Formula; Space group; System; Functional; Remark; Calculated energy gap [eV]; experimental value
Pb5SSeTe3; I4mm, No. 107; ε_[001] = +1.6%, uniaxial; hybrid DFT (HSE06); -; 0.94; -
InGaAl2N4; Pm, No. 6; +1.2% biaxial strain parallel to (010); HSE06@PBE; -; 2.67; -
ordered Hf0.5Zr0.5; P-6m2, No. 187; (0001) in-plane biaxial strain of +2%, no out-of-plane cell relaxation; DFT (PBEsol); -; 0.00; -
In3AlP2As2; R3m, No. 160; ε_[1-100] = +1.5%, uniaxial; DFT (PBE); -; 0.24; -
PdAu3Sn; P3m1; -2.25% biaxial strain in the (0001) plane, other dimensions held; revTPSS; -; 0.00; -
Cr3AuZn2; P-3m1, No. 164; -; DFT-LDA; -; 0.00; -
Al2GaP2As; P3m1; -; hybrid DFT (HSE06); -; 1.87; -
MgO; -; -; GW (G₀W₀@PBE); -; 7.17; band gap 7.83 eV (rock salt)
ordered Ga0.5Al0.5Sb; R3m, No. 160; -3% biaxial strain parallel to (0001); HSE06@PBE; -; 0.97; -
ordered SnSe1.2Te0.8; P3m1, No. 156; -; rev-vdW-DF2; -; 0.00; -
NiO2; R-3m; -; LDA (VWN); -; 0.82; -
ZnAl2O4 spinel; Fd-3m, No. 227; -2.4% strain along the [001] axis, no transverse cell relaxation; DFT (PBE); -; 4.01; -
LaAgOS; P3m1, No. 156; under 1.5 GPa pressure; hybrid DFT (HSE06); -; 1.07; -
ordered AlAs0.5Sb0.5; Cm, No. 8; Cm ordering, 50% unlike pairs; DFT (PBE); -; 0.47; -
HfVCSi; R3m, No. 160; under 5 GPa pressure; LAK; -; 0.00; -
ordered W0.5Mo0.5O3; P4/nmm, No. 129; P4/nmm ordering, 33% unlike pairs; DFT (PBEsol); -; 0.00; -
Mg2ZnO3; P-3m1, No. 164; -; GW (G₀W₀@PBEsol); -; 5.21; -
LaYO3; P3m1, No. 156; -; MS2; -; 4.27; -
Pb2ZrSnSe6; Cm, No. 8; -; DFT (PBEsol); -; 0.61; -
TiRuO4; P-421m, No. 113; +1% strain along the [001] axis, no transverse cell relaxation; DFT (r2SCAN); -; 0.00; -
ScGaInAlO6; Cm, No. 8; ε_[010] = +1.6%, uniaxial; TASK; -; 4.68; -
33R-SiC; R3m, No. 160; ε_[1-100] = +1%, uniaxial; r2SCAN+D3(BJ); -; 2.28; unstrained SiC (33R, R3m): band gap 3.0 eV (4.2 K)
CdHgAsBr; R3m; -2.4% uniaxial strain along [0001]; DFT (r2SCAN); -; 0.00; -
HfSn2SiO8; Cmm2, No. 35; ε_[010] = -0.75%, uniaxial; DFT-LDA; -; 1.81; -
WSSe; P-3m1, No. 164; +2.4% biaxial strain parallel to (0001); GW (G₀W₀@PBE); doubtful; 1.35; WSSe (P3m1): optical gap 1.84 eV (film, 1 layer, photoluminescence band centre)
Ba2LaTaO6; R-3, No. 148; ε_[0001] = -2.25%, uniaxial; HSE06@PBE; -; 5.23; -
AsI3; R-3, No. 148; -; DFT-LDA; -; 1.88; band gap 2.54 eV (single crystal, linear extrapolation to 0 K)
RuO4; P-43n, No. 218; -; HSE06@PBE; -; 3.71; -
AlB5N6; R32, No. 155; -1% biaxial strain parallel to (0001); revPBE+D3(BJ); -; 3.83; -
wurtzite Si0.5Ge0.5; -; -3.6% strain along the [0001] axis, no transverse cell relaxation; HSE03; -; 0.55; Si0.5Ge0.5 (alloy, amorphous): optical gap 1.43 eV (film, hydrogenated a-Si,Ge:H, about 50 at.% Ge, magnetron sputtered, Tauc plot)
ordered Cs0.5Li1.5S; P-3m1, No. 164; -1% biaxial strain parallel to (0001); HSE06@PBE; -; 3.59; -
VRu2NiSi4; Pm, No. 6; at the lattice parameters of HfRu2NiSi4; DFT (r2SCAN); -; 0.00; -